Compound & Space group & System & Method & Remark & Result & observed \\
\hline
orthorhombic MnO4U & Imma & - & TASK & - & maximum site-projected spin moment 4.402 μB; median energy of optical excitations 1.775 eV & - \\
cubic perovskite O3SiSr & - & Ir_{Si} center, substitution level 1/8 & r²SCAN+D3(BJ)-ATM & doubtful: differences from other cells or methods may come from unequal k-meshes, smearings or other settings & maximum site-projected spin moment 0.431 μB & - \\
tetragonal BiO8V2Y & I-4m2 & H_{O} center (site 2 of 2), 4.17% H doping & GGA-PBEsol & doubtful: differences from other cells or methods may come from unequal k-meshes, smearings or other settings & maximum site-projected spin moment 0.604 μB & - \\
orthorhombic MoNiO4 & Cmcm & (110) face, 14.1 Å thin film & GGA-PBEsol & - & maximum site-projected spin moment 1.589 μB & - \\
MoPt15N32 & R-3 & - & r²SCAN & doubtful: the moment doesn't fit the electron count, so bands are partly filled on this k-mesh & maximum site-projected spin moment 1.624 μB & - \\
monoclinic CaO5Se2 & C2/c & Cu_{i}[0] center, 32 atoms/cell & GGA-PBEsol & doubtful: differences from other cells or methods may come from unequal k-meshes, smearings or other settings & maximum site-projected spin moment 0.177 μB & - \\
BaMnP2S8 & P-3 & (11-20) surface, 8.7 Å film & LDA & - & maximum site-projected spin moment 3.698 μB & - \\
orthorhombic K2LiNa3Ni2O4 & C222 & - & HISS & - & maximum site-projected spin moment 0.918 μB; excess enthalpy over a mechanical mixture of I4/mmm KNa2NiO2 and I4/mmm KLi2NiO2 12.42 meV/atom & - \\
Sr3MnN3 & P63/m & (0001) surface, 7.8 Å film & HISS & - & maximum site-projected spin moment 1.900 μB & - \\
hexagonal Co3Cu2Ni & P-6m2 & (11-20) face, 6.2 Å thin film & HISS & doubtful: the run may have ended in a false, metastable or unconverged electronic or spin state & maximum site-projected spin moment 2.236 μB & - \\
huntite-type B4Fe3LaO12 & - & - & LDA & not the ground state & maximum site-projected spin moment 4.191 μB & - \\
BaCoSe2O8 & C2/m & - & WC & - & maximum site-projected spin moment 2.528 μB & - \\
tetragonal Cu2MnS4Si & I-42m & (100) face, 10.6 Å thin film & HSE & - & maximum site-projected spin moment 4.300 μB & - \\
tetragonal Co2InU2 & P4/mbm & (100) face, 14.6 Å thin film & GGA-PBEsol & doubtful & maximum site-projected spin moment 1.664 μB & - \\
β-FeO4S & - & - & GGA-PBEsol & - & maximum site-projected spin moment 3.428 μB & FeO4S (CrVO4 type, Cmcm): ordered moment 4.1 μB (for Fe) \\
monoclinic MnNa2O4Si & Pc & - & GGA-PBEsol & - & maximum site-projected spin moment 4.036 μB & - \\
trigonal NiO6RuSr & P312 & (11-20) face, 10.0 Å thin film & GGA-PBEsol & - & maximum site-projected spin moment 0.823 μB & - \\
BaSrCrO4 & P21/m & (110) surface, 8.0 Å film & r²SCAN+rVV10 & - & maximum site-projected spin moment 1.589 μB & - \\
orthorhombic ClCrO & Pmmn & nanosheet, number of layers: 1 & HSE & - & maximum site-projected spin moment 2.938 μB & - \\
orthorhombic AlMoO8Sr4 & Cmmm & V_{Sr}[0] center (site 1 of 2), 28 atoms/cell & r²SCAN+D3(BJ) & doubtful: differences from other cells or methods may come from unequal k-meshes, smearings or other settings & maximum site-projected spin moment 0.000 μB & - \\
rutile VO2 & P42/mnm & (110) surface, 6.4 Å film & HSE12s & - & maximum site-projected spin moment 0.868 μB & - \\
rhombohedral Ca4IrO6 & R-3c & - & SOGGA & - & maximum site-projected spin moment 0.574 μB & ordered moment 0.42 μB (for Ir, taking the moments' arrangement from a calculation, at 4 K, by neutron diffraction, on a powder) \\
triclinic NO19V8 & P1 & - & OFR2 & - & maximum site-projected spin moment 0.564 μB & - \\
tetragonal NbO4V & I4_1/a & - & BEEF-vdW & - & maximum site-projected spin moment 1.771 μB & - \\
monoclinic LaO8RbW2 & C2/m & P_{O} center (site 4 of 5), substitution level 1/16 & DD-RSH-CAM & doubtful: differences from other cells or methods may come from unequal k-meshes, smearings or other settings & maximum site-projected spin moment 0.406 μB & - \\
triclinic C6CuFeK2N6 & P-1 & - & GGA-PBEsol & - & maximum site-projected spin moment 0.611 μB & - \\
K2VBr6 & C2/m & - & r²SCAN & - & maximum site-projected spin moment 1.086 μB & - \\
monoclinic CsO4Rb3Rh & Cm & - & GGA-PBEsol & - & maximum site-projected spin moment 1.538 μB; median energy of optical excitations 5.205 eV; excess enthalpy over a mechanical mixture of C2/m Cs4RhO4 and C2/m Rb4RhO4 4.732 meV/atom & - \\
Na3Ca2TaO6 & Fddd & Cl substituting for O (site 1 of 2), 1 in 12 & r²SCAN & doubtful: differences from other cells or methods may come from unequal k-meshes, smearings or other settings & maximum site-projected spin moment 0.423 μB & - \\
cubic Ba2NiO6U & Fm-3m & - & PBEsol+SOC & doubtful & maximum site-projected spin moment 0.008 μB & - \\
hexagonal ClHNiO & P6_3mc & (11-20) face, 5.0 Å thin film & GGA-PBEsol & - & maximum site-projected spin moment 1.554 μB & - \\
orthorhombic ClGdO3Se & Pnma & - & GGA-PBEsol & - & maximum site-projected spin moment 6.848 μB & - \\